compound & symmetry & theory & volume [Å³ per atom] & measured \\
\hline
Hg2ZnS3 & Imm2 & r2SCAN+rVV10 & 23.3 & - \\
Si2Se & Cmcm & DFT (r2SCAN) & 22.3 & - \\
CaPbTi2O6 & Amm2 & DFT-PBEsol & 12.4 & - \\
B2 RhZn & - & DFT (r2SCAN) & 13.3 & - \\
beta-Ta2N & - & r2SCAN+rVV10 & 13.2 & - \\
Heusler Fe2MnSi & - & DFT (r2SCAN) & 10.8 & volume = 10.92 Å³/atom (diffraction) \\
SrPd2Zn3 & P6/mmm & r2SCAN+rVV10 & 18.1 & - \\
CuGeAsSe & R3m & hybrid DFT (HSE06) & 21.9 & - \\
CaGa2Ge2O8 & P-1 & r2SCAN+rVV10 & 13.9 & - \\
AgScSe2 & P-3m1 & r2SCANh & 21.8 & - \\
Ho2Pt5Si2 & P4/mmm & DFT (r2SCAN) & 16.9 & - \\
Tb & R-3m & optB86b-vdW & 30.6 & Tb (P63/mmc): volume = 32.13 Å³/atom (diffraction) \\
Hg4TeSe3 & Pmn2_1 & r2SCAN+rVV10 & 30.4 & - \\
TiTaMo & C2/m & DFT (r2SCAN) & 16.7 & - \\
Rb3Ag3P2 & R-3m & DFT (r2SCAN) & 28.8 & - \\
Y2MgNi2 & P4/mbm & DFT (r2SCAN) & 20.2 & - \\
Cu2CdGeTeSe3 & Cm & DFT (r2SCAN) & 24.4 & - \\
La2Ni5Cu12 & R-3m & DFT (r2SCAN) & 13.6 & - \\
La6Ir2O & P21/c & DFT (r2SCAN) & 27.7 & - \\
CaMn2Ge2 & I4/mmm & DFT-PBEsol & 16.7 & volume = 18.92 Å³/atom (diffraction) \\
CaMgAl4 & F-43m & DFT (r2SCAN) & 19.9 & - \\
BaAg3Al2 & P6/mmm & r2SCAN+rVV10 & 21.5 & - \\
CuMg2InS4 & Pmn2_1 & hybrid DFT (HSE06) & 22.2 & - \\
Sr(SH)I & P6_3mc & r2SCAN+rVV10 & 29.3 & - \\
La2BiTe & I41/amd & r2SCAN+rVV10 & 35.0 & - \\
Li2TiSiO5 & Pnma & PBE0 & 10.1 & - \\
MgHg2Se3 & Imm2 & r2SCAN+rVV10 & 27.9 & - \\
OsSbS & P21/c & r2SCAN+rVV10 & 18.5 & - \\
CuCdVO4 & Cmcm & r2SCAN+U+rVV10 & 12.4 & volume = 12.72 Å³/atom (diffraction) \\
TiSn7O16 & Immm & hybrid DFT (HSE06) & 11.8 & - \\
HfCoGe & Pnma & DFT (r2SCAN) & 15.1 & - \\
Sm2NiAs2 & P6_3/mmc & DFT (r2SCAN) & 21.8 & - \\